First-principles data

GGA-PBEsol gives cubic double perovskite Ba2CaOsO6 (biaxial ε∥ = +1%, (111) plane) (remark: not the ground state) a total magnetic moment per atom of 0.17 μB per atom.
GGA-PBE gives wurtzite CdTe (space group P63mc) (-3% biaxial strain in the (0001) plane) a lowest q = 0 optical phonon frequency ν_opt (minus sign if imaginary) of 26.19 1/cm.
GGA-PBEsol predicts that ordered Sc0.6Al0.4N (space group No. 12) (biaxial ε∥ = -1.5%, (100) plane) has an a-axis lattice constant of 10.15 Å, a b-axis length of 3.019 Å, a c-axis lattice parameter of 7.370 Å, a mass density of 4.344 g cm⁻³, an average nearest-neighbor distance of 2.097 Å and a distance from aluminum to the closest atom in its first coordination shell of 2.057 Å.
GGA-PBE gives 2H-zinc monosulfide an average volume per atom of 20.2 Å3/atom. Measurements on ZnS (P63mc) find a volume of 19.81 Å³/atom (diffraction).
PBE+D2 predicts that Ga2NAs (space group No. 160) (at the lattice parameters of Ga2NP) has a density of electronic states g(E) within roughly 0.2 eV on either side of the Fermi level of 0.121 states/eV per atom.
GGA-PBEsol predicts that CoPtAl2 (space group No. 10) (+0.75% shear deformation between [100] and [010]) has an average nearest-neighbor distance of 2.505 Å, a distance from aluminum to the closest atom in its first coordination shell of 2.480 Å and a longest Al bond length in the first coordination shell of 3.046 Å.
SevenNet-0 (machine-learned potential) predicts that NaAg4As2 (space group No. 166) has an elastic stiffness c44 of 7.78 GPa.
GGA-PBE predicts that wurtz-stannite Li2CdSnS4 has an average volume per atom of 23.4 Å3/atom. As measured, it has a volume of 22.48 Å³/atom (296 K, diffraction).
r2SCAN+D3(BJ) gives stannic iodide (SnI4) (space group No. 215) a VRH Poisson's ratio of 0.224.
r2SCAN+rVV10 gives MoVP2Cl2 (space group No. 187) an average volume per atom of 17.2 Å3/atom.
PW91 gives CuAl2B6 (space group No. 12) a density of electronic states g(E) within roughly 0.2 eV on either side of the Fermi level of 0.179 states/eV per atom.
GGA-PBE gives zinc blende ZnO (+0.8% [111] uniaxial strain) (remark: without LO-TO splitting) a highest optical phonon frequency at Γ of 359 1/cm. Experimentally, ZnO (P63mc) has a highest zone-centre phonon of 552 cm⁻¹ (the silent B1 mode, at 10 K, by inelastic neutron scattering, on a single crystal).
DFT-LDA gives La2RuAlO6 (space group No. 123) an average volume per atom of 11.1 Å3/atom.
PBE+D3(BJ) predicts that YTaSe2Te2 (space group No. 187) has a density of electronic states g(E) within roughly 0.2 eV on either side of the Fermi level of 0.910 states/eV per atom.
rev-vdW-DF2 predicts that MnVO3 (space group R3c) has a density of electronic states g(E) within roughly 0.2 eV on either side of the Fermi level of 0.761 states/eV per atom, a DOS spin polarization near EF of 13.75 % and a highest spin moment of any atom of 3.773 Bohr magnetons.
SevenNet-l3i5 (machine-learned potential) predicts that ScInO3 (space group R32) has a lowest q = 0 optical phonon frequency ν_opt (minus sign if imaginary) of 148.6 1/cm.
PBE+D3 predicts that SrHgPBr (space group Pmm2) (+2% uniaxial strain along [001], other dimensions held) has a theoretical band gap of 1.00 eV.
GGA-PBEsol predicts that L10-ordered MnGa (opposite spins on successive (001) layers) has an a-axis lattice constant of 2.730 Å, a c-axis lattice parameter of 3.424 Å, a mass density of 8.113 g cm⁻³ and an average nearest-neighbor distance of 2.580 Å.
GFN1-xTB (tight binding) predicts that Al2PAs (space group R3m) has a modulus of rigidity (Hill average) of 32.70 GPa, a Hill Young's modulus EH of 84.60 GPa, an elastic stiffness c11 of 120.2 GPa, an elastic stiffness c12 of 46.61 GPa, an elastic stiffness c13 of 38.16 GPa and an elastic stiffness c33 of 128.7 GPa.
MACE-MPA-0 (machine-learned potential) gives Ca2BiNbO6 (space group P4/mmm) an average volume per atom of 15.2 Å3/atom.
HSE06+D3(BJ) gives In2GaP3 (space group No. 119) a theoretical band gap of 1.48 eV.
SCAN gives hexagonal boron nitride (biaxial ε∥ = -1.5%, (0001) plane) an electron effective mass m* of 0.53 m0.
GGA-PBEsol predicts that ordered In0.5Ga0.25Al0.25N (space group No. 4) (+1.5% shear deformation between [100] and [010]) (remark: without LO-TO splitting) has a highest optical phonon frequency at Γ of 696 1/cm.
PBE+D3(BJ) predicts that Mg2PBr (space group No. 160) (remark: doubtful) has a directionally averaged hole effective mass (harmonic mean) of 0.396 m0.